compound  space group  case  theory  remark  result  lab value
aluminum orthotantalate  C2/m, no. 12  -3% biaxial strain in the (001) plane  GGA-PBEsol  -  average volume per atom 11.3 Å³/atom  unstrained AlTaO4 (C2/m): volume = 11.73 Å³/atom (diffraction)
Al6N2As3Sb  P3m1  -  PBEsol+D3  -  average volume per atom 19.1 Å³/atom  -
NbTaAl6  C2/m, no. 12  -  PET-OMAD-S (machine-learned potential)  -  polycrystalline shear modulus in the Voigt-Reuss-Hill approximation 85.73 GPa; Hill Young's modulus EH 207.5 GPa  -
elemental silicon  Ia-3, no. 206  at 3 GPa  GGA-PBEsol  without LO-TO splitting  highest optical phonon frequency at Γ 491 1/cm  Si (Fd-3m) at ambient pressure: highest zone-centre phonon = 520 cm⁻¹ (Raman scattering)